DFT results

hcp Ru (space group P63/mmc) (+2% uniaxial strain along [1-100]) was studied in rev-vdW-DF2 (remark: without LO-TO splitting), where its maximum zone-center phonon frequency (no LO-TO splitting) equals 260 cm^-1.
Within PET-MAD-S 1.6 (machine-learned potential), Pb2SeTe (space group Pmm2) (remark: without LO-TO splitting) is found to have a maximum zone-center phonon frequency (no LO-TO splitting) of 86 cm^-1.
Within MACE-MPA-0+D3(BJ) (machine-learned potential), InAcS2 (space group P2_1/m) (remark: doubtful: it relaxed to a cell whose proportions differ from the given one's by over 8%; without LO-TO splitting) is found to have a maximum zone-center phonon frequency (no LO-TO splitting) of 235 cm^-1.
Within HISS, W3MoRu2 (space group Cmmm) (remark: without LO-TO splitting) is found to have a maximum zone-center phonon frequency (no LO-TO splitting) of 274 cm^-1.
BaCaZn2Ge2 (space group P-3m1) was studied in PBEsol (remark: without LO-TO splitting), where its maximum zone-center phonon frequency (no LO-TO splitting) equals 217 cm^-1.
AgAuNi2 (space group Fm-3m) was studied in LDA (remark: without LO-TO splitting), where its maximum zone-center phonon frequency (no LO-TO splitting) equals 225 cm^-1.
Within optPBE-vdW, 1T-NbSe2 (space group P-3m1) (remark: without LO-TO splitting) is found to have a maximum zone-center phonon frequency (no LO-TO splitting) of 295 cm^-1.
SnSe (space group P3m1) (+2.4% biaxial strain in the (0001) plane) was studied in rVV10 (remark: doubtful: it relaxed to a cell whose proportions differ from the given one's by over 8%; without LO-TO splitting), where its maximum zone-center phonon frequency (no LO-TO splitting) equals 155 cm^-1.
Within PBEsol, Cd4HgS3Te2 (space group R3m) (+6.75% shear strain between [11-20] and [1-100]) (remark: doubtful: differences from other cells or methods may come from unequal k-meshes, smearings or other settings; without LO-TO splitting) is found to have a maximum zone-center phonon frequency (no LO-TO splitting) of 285 cm^-1.
WC-type NbN (+3% shear strain between [11-20] and [1-100]) was studied in SevenNet-l3i5 (machine-learned potential) (remark: without LO-TO splitting), where its maximum zone-center phonon frequency (no LO-TO splitting) equals 541 cm^-1.
In the lab, VBiO4 (I41/amd) shows a highest zone-centre phonon of 858 cm⁻¹ (Raman). Within r2SCAN, tetragonal zircon VBiO4 (space group I4_1/amd) (remark: without LO-TO splitting) is found to have a maximum zone-center phonon frequency (no LO-TO splitting) of 877 cm^-1.
Within r2SCAN+D3(BJ), ZrHf2SeTe5 (space group P3m1) (at 2 GPa) (remark: without LO-TO splitting) is found to have a maximum zone-center phonon frequency (no LO-TO splitting) of 236 cm^-1.
Within r2SCAN, AlZnTa2 (space group Amm2) (+1% biaxial strain in the (001) plane) (remark: without LO-TO splitting) is found to have a maximum zone-center phonon frequency (no LO-TO splitting) of 378 cm^-1.
Within SevenNet-0+D3(BJ) (machine-learned potential), PdKO6Br (space group P312) (remark: without LO-TO splitting) is found to have a maximum zone-center phonon frequency (no LO-TO splitting) of 624 cm^-1.
Within r2SCAN, TlCs3F4 (space group R3m) (+2% biaxial strain in the (0001) plane) (remark: without LO-TO splitting) is found to have a maximum zone-center phonon frequency (no LO-TO splitting) of 216 cm^-1.
Bi2STeBr2 (space group P3m1) (on the lattice of Bi2STeCl2) was studied in r2SCAN+D3(BJ) (remark: without LO-TO splitting), where its maximum zone-center phonon frequency (no LO-TO splitting) equals 249 cm^-1.
Within HSE06, Cd2Pd (space group P-3m1) (remark: without LO-TO splitting) is found to have a maximum zone-center phonon frequency (no LO-TO splitting) of 170 cm^-1.
TlIrZrMg (space group F-43m) was studied in PBEsol (remark: without LO-TO splitting), where its maximum zone-center phonon frequency (no LO-TO splitting) equals 281 cm^-1.
Pd2ScY (space group Fm-3m) (on the lattice of YScCu2) was studied in PET-OMat-S (machine-learned potential) (remark: without LO-TO splitting), where its maximum zone-center phonon frequency (no LO-TO splitting) equals 210 cm^-1.
Pt5Rh (space group Cmmm) (-3% biaxial strain in the (010) plane) was studied in HSE06 (remark: without LO-TO splitting), where its maximum zone-center phonon frequency (no LO-TO splitting) equals 219 cm^-1.
MnPd5 (space group Cmmm) was studied in MACE-MPA-0 (machine-learned potential) (remark: without LO-TO splitting), where its maximum zone-center phonon frequency (no LO-TO splitting) equals 196 cm^-1.
Within PET-OMat-S (machine-learned potential), Sn4CGe3 (space group P-4m2) (remark: without LO-TO splitting) is found to have a maximum zone-center phonon frequency (no LO-TO splitting) of 411 cm^-1.
Ag4BC (space group P4/mmm) was studied in PBEsol (remark: without LO-TO splitting), where its maximum zone-center phonon frequency (no LO-TO splitting) equals 331 cm^-1.
Zn4CdSe2Te3 (space group R3m) (+1% uniaxial strain along [1-100]) was studied in r2SCAN (remark: without LO-TO splitting), where its maximum zone-center phonon frequency (no LO-TO splitting) equals 223 cm^-1.